LiAlSi2O6 (C222, no. 21) by DFT-r2SCAN → volume 13.0 Å³/atom [experiment: LiAlSi2O6 (C2/c): volume 9.76 Å³/atom (298 K, diffraction)]
SiS2 (silicon disulfide) (P3_221, no. 154), under 4.5 GPa by DFT (LDA) → volume 18.4 Å³/atom [experiment: SiS2 (I-42d) at ambient pressure: volume 21.34 Å³/atom (diffraction)]
Li2RaGeSe4 (I-42m, no. 121), ε_biax = +0.8% in the (001) plane by DFT-HSE06 → volume 27.0 Å³/atom
ScPtNiZn (I-4m2) by SCAN+rVV10 → volume 14.2 Å³/atom
ordered Cs1.5Rb0.5S (P-4m2, no. 115), under 0.5 GPa by MS2 → volume 42.2 Å³/atom
ordered KAl0.5Ga0.5Te2 (I-42m, no. 121) by DFT-PBEsol → volume 31.1 Å³/atom
InB4As5 (Imm2, no. 44) by r2SCAN+D3(BJ)-ATM → volume 15.9 Å³/atom
RbPCl3F (P1, no. 1) by DFT-PBEsol → volume 29.7 Å³/atom
SrPdPt2O6 (Cmmm, no. 65) by DFT-PBEsol → volume 12.2 Å³/atom
ordered Rb1.5K0.5Se (P-4m2, no. 115) by PET-MAD-S 1.6 (machine-learned potential) → volume 41.9 Å³/atom
SnO2 (I-4) by DFT-PBEsol → volume 23.9 Å³/atom [experiment: SnO2 (P42/mnm): volume 11.92 Å³/atom (diffraction)]
AgAl3 (C2/c, no. 15) by DFT-HSE06 → volume 16.7 Å³/atom
Sc6In3PN2 (C2/m, no. 12) by DFT-HSE06 → volume 18.6 Å³/atom
HfCoPt2 (P4/mmm, no. 123) by HISS (remark: doubtful) → volume 15.3 Å³/atom
Ti2Ru6B (Fm-3m, no. 225) by r2SCAN+SOC → volume 13.4 Å³/atom
SrMgSb (I4/mmm, no. 139) by DFT-HSE06 → volume 29.6 Å³/atom